Compound  Symmetry  Method  Spin moment of Yb [μB]  experiment
Yb2Ti2O7  #227  DFT-LDA  0.77  ordered moment = 0.87 μB (for Yb, neutron powder diffraction)
NaYbS2  R-3m  RPBE  0.53  -
rock salt YbP  -  HSEsol  1.00  ordered moment = 0.79 μB (for Yb)
Yb2CdS4  Fd-3m  OFR2  0.54  -